DFT results

| crystal | symmetry | case | method | remark | result | observed |
|---|---|---|---|---|---|---|
| rock-salt tantalum carbide | Fm$\bar{3}$m | (001) facet, 17.9-Å-thick slab | DFT-PBE | - | surface energy σ 1.58 J/m^2 | TaC (phase not stated): mean surface energy 1.29 J/m² (1373 K) |
| AlAgSb$_4$O$_{12}$ | P2/m | - | DFT (r2SCAN) | doubtful | electronic DOS in a window of about ±0.4 eV centered on the Fermi energy 0.044 states/eV per atom | - |
| BST50 (BaSrTi$_2$O$_6$) | Fm$\bar{3}$m | - | MACE-MPA-0+D3(BJ) (machine-learned potential) | - | formation energy per atom -3.35 eV per atom | - |
| iron (Fe) | I4/mmm | neutral B interstitial ($\mathrm{B_{i}}$), calculated in a cell of 32 atoms | DFT-PBE | - | electronic DOS in a window of about ±0.4 eV centered on the Fermi energy 1.232 states/eV per atom; near-E$_F$ spin polarization 2.23 %; net spin magnetic moment per cell 2.346 μB; largest on-site spin moment 1.824 μB | - |
| Sn$_4$SiGe$_3$ | P3m1 | neutral Li interstitial ($\mathrm{Li_{i}}$), vs. pure elements, 32 atoms/cell | PET-MAD-S 1.6 (machine-learned potential) | - | defect formation energy -0.53 eV | - |
| CoPtGeSi | P21 | (100) surface, 4.8 Å film | MS2 | doubtful: it includes the strain energy of another functional's geometry | surface energy σ 1.01 J/m^2 | - |
| 4H-lead iodide | P6$_3$mc | - | PET-OMAD-S (machine-learned potential) | doubtful: it includes the strain energy of another functional's geometry | formation energy per atom -0.77 eV per atom | PbI2 (P-3m1): formation enthalpy -175 kJ/mol |
| bct indium | - | neutral N interstitial ($\mathrm{N_{i}}$), calculated in a cell of 27 atoms | DFT-PBE | - | largest displacement magnitude among host-lattice atoms 0.122 Å | - |
| yttrium orthovanadate (YVO$_4$) | I4$_1$/amd | (110) facet, 5.0-Å-thick slab | DFT-PBEsol | - | surface energy σ 0.78 J/m^2 | - |
| Al$_2$PAs | Cm | neutral P vacancy ($\mathrm{V_{P}}$) (site 3 of 3), calculated in a cell of 36 atoms | DFT (r2SCAN) | - | mean outward displacement of first-shell atoms from the defect site -0.185 Å; largest displacement magnitude among host-lattice atoms 0.354 Å | - |
| Pb$_2$SSe | R$\bar{3}$m | (11$\bar{2}$0) facet, 8.5-Å-thick slab | revPBE | doubtful: it includes the strain energy of another functional's geometry | surface energy σ 0.17 J/m^2 | - |
| AlGa$_2$Sc$_3$N$_6$ | Cm | neutral Ga vacancy ($\mathrm{V_{Ga}}$) (site 2 of 2), calculated in a cell of 36 atoms | rev-vdW-DF2 | - | theoretical widest band gap in the vicinity of the Fermi level 1.904 eV; theoretical HOMO-LUMO gap 0.044 eV | - |
| Au$_4$Mn | I4/m | (110) facet, 9.1-Å-thick slab | DFT (LDA) | - | total magnetic moment per atom 0.86 μB/atom | - |
| Sn$_3$Si$_3$N$_8$ | P$\bar{6}$ | neutral N vacancy ($\mathrm{V_{N}}$) (next to 2 Si), calculated in a cell of 28 atoms | DFT (LDA) | doubtful | net spin magnetic moment per cell 0.000 μB; largest on-site spin moment 0.000 μB | - |
| TiHfGe$_2$ | Amm2 | - | DFT (LDA) | - | electronic DOS in a window of about ±0.2 eV centered on the Fermi energy 0.438 states/eV per atom; Fermi-surface average of v$_F$ 4.032 10⁵ m/s | - |
| SiGe3 | P-4m2 | - | SevenNet-l3i5 (machine-learned potential) | - | Voigt–Reuss–Hill shear modulus 33.36 GPa; modulus of elasticity (Hill average) 86.75 GPa; mixing energy relative to Si and Ge in the Fd$\bar{3}$m structure 2.126 meV per atom; Poisson's ratio (Voigt–Reuss–Hill average) 0.300; polycrystalline longitudinal sound velocity 5.110 km/s; aggregate shear-wave velocity V$_S$ 2.730 km/s | - |
| Zn$_4$S$_3$Se | Cm | (010) facet, 5.8-Å-thick slab | DFT-PBEsol | - | mean NN distance 2.283 Å; height difference between the highest and lowest nuclei in the film 4.302 Å; minimum interatomic distance 2.236 Å | - |
| titanium disulfide (TiS$_2$) | P6$_3$/mmc | 2D sheet, 2 ML | PBE+D3(BJ) | - | mean NN distance 2.432 Å; distance between the outermost atomic planes 8.974 Å; mean interlayer spacing ⟨d⟩ 5.949 Å | - |
| SnMoS$_4$ | P$\bar{6}$m2 | - | DFT-PBE | - | theoretical HOMO-LUMO gap 0.157 eV | - |
| manganese phosphorus triselenide (MnPSe$_3$) | R$\bar{3}$ | 2D sheet, thickness 1 layer | rev-vdW-DF2 | not the ground state | energy of cleavage 0.30 J/m^2 | - |
| TaTiSi2 | R-3m | neutral Si vacancy, 28-atom cell, from the pure elements | DFT-PBEsol | - | defect formation energy 1.60 eV | - |
| GaInTeSe | - | 2D sheet | hybrid DFT (HSE06) | doubtful: it includes the strain energy of another functional's geometry | enthalpy of mixing from the two-dimensional end members InGaSe$_2$ and InGaTe$_2$ of the same structure type 10.21 meV per atom | - |
| LiSnCl3 | R3c | - | DFT-PBEsol | - | theoretical widest band gap in the vicinity of the Fermi level 3.432 eV; theoretical HOMO-LUMO gap 3.432 eV | - |
| Ti$_4$CN$_3$ | C2/m | (010) facet, 7.5-Å-thick slab | DFT-PBEsol | - | surface energy σ 3.24 J/m^2 | - |
| ZnLi$_3$ | Fm$\bar{3}$m | As replacing Zn ($\mathrm{As_{Zn}}$), 1-in-8 replacement | DFT-PBEsol | - | ΔE$_{sub}$ -2.16 eV | - |
| NiZrSi$_2$ | Pmn2$_1$ | (100) facet, 5.8-Å-thick slab | SevenNet-0 (machine-learned potential) | - | surface energy σ 1.17 J/m^2 | - |
| tungsten sulfoselenide (WSeS) | C2/m | 2D sheet, 3 ML | DFT-PBE | - | valence band maximum below the vacuum level 4.90 eV | - |
| Ga$_2$In$_3$Sb$_5$ | C2 | (100) facet, 5.0-Å-thick slab | DFT-PBE | - | work function 4.05 eV | - |
| MgZnO2 | R3m | (11-20) surface, 9.8 Å film | DFT (LDA) | - | E$_{vac}$ − E$_{CBM}$ 4.19 eV | - |
| YAl2 | Fd-3m | Ga substituting for Al, 1 in 16 | DFT-PBE | - | lattice parameter a 7.868 Å; average distance from the dopant site to its 6 nearest neighbors 2.792 Å; change in cell volume per atom -0.251 % | - |
| AlGaInN$_3$ | P3m1 | (11$\bar{2}$0) facet, 6.5-Å-thick slab | HSE06@PBE | - | valence band maximum below the vacuum level 6.25 eV | - |
| GeSiN$_2$S | Cm | - | MACE-MPA-0 (machine-learned potential) | - | Voigt–Reuss–Hill shear modulus 52.62 GPa; modulus of elasticity (Hill average) 130.7 GPa; highest zone-center phonon frequency of the computed cell 778.5 cm^-1; Poisson's ratio (Voigt–Reuss–Hill average) 0.242; polycrystalline longitudinal sound velocity 6.585 km/s; aggregate shear-wave velocity V$_S$ 3.841 km/s | - |